Calculated properties

[MACE-MPA-0 (machine-learned potential)] K2MnCl4Br2 [I4/mmm]: formation enthalpy = -1.47 eV per atom
[PET-OMAD-S (machine-learned potential)] Mg2Ga [P-62m]: mean atomic volume = 19.7 Å³/atom; vs experiment: Mg2Ga (P-62c): volume 20.15 Å³/atom (diffraction)
[r2SCAN] InB2P2As(11-20) surface [P3m1], 7.0 Å thick film: E_vac − E_CBM = 4.46 eV
[PBEsol] Ca3Cu2Ni2As4 [P-3m1]: N(E) within ~0.4 eV of EF = 0.376 states/eV per atom
[PBEsol+DMFT] Hf3RhCo2 [P4/mmm], Co(Hf)[0] center (8-fold site), 24 atoms per supercell: largest screened d-shell local moment in the paramagnetic phase = 1.424 Bohr magnetons, largest instantaneous d-shell magnetic moment = 1.821 Bohr magnetons
[PBEsol] RhCu2Al3(11-20) surface [P-3m1], 4.2 Å thick film (remark: doubtful): N(E) within ~0.2 eV of EF = 0.390 states/eV per atom
[WC] thallium(III) selenide(010) surface [C2/c], 6.3 Å thick film: ionization potential = 4.50 eV
[r²SCAN+D3(BJ)-ATM] ScTi3In3(10-10) surface [P6_3/m], 14.2 Å thick film (remark: doubtful: it includes the strain energy of another functional's geometry): surface energy σ = 1.99 J/m2
[r²SCAN+rVV10] Mg4Rh3Cu [I4/mmm], (100) surface, 6.6 Å film: work function φ = 4.38 eV
[PBEsol] Ti2FeCoSb2 [R3m], V(Sb)[0] center (next to 1 Co and 3 Fe), 24 atoms per supercell: N(E) within ~0.4 eV of EF = 0.432 states/eV per atom, spin polarization around the Fermi energy = -16.64 %, net μ_spin per cell = 3.002 Bohr magnetons, maximum local spin moment = 1.431 Bohr magnetons
[vdW-DF-cx] Nb2Ni2GeSi(110) surface [Pmc2_1], 9.8 Å thick film (remark: doubtful: it includes the strain energy of another functional's geometry): surface energy σ = 3.02 J/m2
[WC] Si [Ia-3], As substituting for Si, 1 in 64 (remark: doubtful: it includes the strain energy of another functional's geometry): substitution energy E_sub = 0.35 eV